DFT results

With PBEsol, we obtain for Ca2BiNbO6 (calcium bismuth niobium oxide) (Amm2) (keeping the Sr2BiNbO6 lattice) a computed energy band gap of 3.09 eV. Calculations on HfSi7C8 (R3m) with PBE yield a computed energy band gap of 1.10 eV. With WC, we obtain for W2Mo5 (C2/m) (-1.5% uniaxial strain along [001], other dimensions held) a computed energy band gap of 0.00 eV. With HSEsol, we obtain for Cu2GaAlO4 (copper gallium aluminum oxide) (P-3m1) ((0001)-plane biaxial strain: +2%) a computed energy band gap of 2.75 eV. In the lab, unstrained CuAl0.5Ga0.5O2 (alloy, R-3m) shows a band gap of 2.84 eV (optical absorption). Calculations on intermetallic MoRh (R-3m) ((0001)-plane biaxial strain: +2%) with r2SCAN yield a computed energy band gap of 0.00 eV. As measured, unstrained MoRh (phase not stated) has a band gap of 0 eV (a metal, no gap). Calculations on 4H-silicon carbide (P63mc) ((11-20) in-plane biaxial strain of +2%, no out-of-plane cell relaxation) with PBE0@PBE yield a computed energy band gap of 3.63 eV. Experimentally, unstrained SiC (4H, P63mc) has a band gap of 3.3 eV (approximate). Calculations on SnSSe (P2/m) (+3% strain applied along the [001] axis) with PBE+D3 yield a computed energy band gap of 0.54 eV. In experiments on SnSSe (alloy, P-3m1), the band gap is 1.59 eV (nanostructure, diffuse reflectance). With HSE06@PBE, we obtain for cubic SrZrO3 (Pm-3m) (at 7.5 GPa) a computed energy band gap of 5.27 eV. Calculations on carbon dioxide-V with B3LYP yield a computed energy band gap of 10.22 eV. With PBE+D3(BJ), we obtain for Ga2SeS (P63mc) (-2% uniaxial strain along [1-100]) a computed energy band gap of 1.21 eV. With PBEsol, we obtain for Zn3Mg2Se2Te3 (R3m) a computed energy band gap of 0.77 eV. Calculations on Hf2SnSiO8 (I-4m2) (+4.5% biaxial strain in the (100) plane) with PBE0@PBE yield a computed energy band gap of 5.31 eV. Calculations on W2Se3Te (P-3m1) (P-3m1 order with 20% unlike pairs) with PBE+D3(BJ) yield a computed energy band gap of 0.44 eV. Calculations on Nb2CrMnP2 (niobium chromium manganese phosphide) (Pmn21) (strained +4.5% in shear between [100] and [010]) with PBEsol yield a computed energy band gap of 0.00 eV. Calculations on ScInGa2O6 (scandium indium gallium oxide) (R3) ((0001)-plane biaxial strain: +1.5%) with HSEsol yield a computed energy band gap of 4.24 eV. With HSE06, we obtain for PtWS2Se2 (Imm2) a computed energy band gap of 0.00 eV. Calculations on HfNb3N4 (Pmm2) (-1.5% biaxial strain in the (010) plane) with PBEsol yield a computed energy band gap of 0.00 eV. With GW (G0W0 from PBE), we obtain for GaAlN2 (P3m1) (+2% biaxial strain in the (0001) plane) a computed energy band gap of 3.70 eV. With PBEsol, we obtain for Ba2LaTaO6 (barium lanthanum tantalum oxide) (R-3) ((0001)-plane biaxial strain: +3%) a computed energy band gap of 3.30 eV. Calculations on InTeI (P21/c) (keeping the AuTeI lattice) with HSE06@PBE yield a computed energy band gap of 1.32 eV. Calculations on CuPt-ordered GaInP2 with HSE06@PBE yield a computed energy band gap of 1.21 eV. In the lab, GaInP2 (R3m) shows a band gap of 1.8 eV (CuPt-ordered, 298 K, approximate, spontaneously ordered sample). Calculations on W3MoO12 (tungsten molybdenum oxide) (P4) ((001)-plane biaxial strain: -2%) with PW91+U yield a computed energy band gap of 1.21 eV. Calculations on W4S3Se4Te (P3m1) (at 0.5 GPa) with HSE06@PBE yield a computed energy band gap of 0.97 eV. Calculations on HgBrI (P-4m2) with HSE06@PBE yield a computed energy band gap of 1.77 eV. Experimentally, HgBrI (alloy, Cmc21) has a band gap of 2.7 eV (approximate absorption edge from UV-vis diffuse reflectance).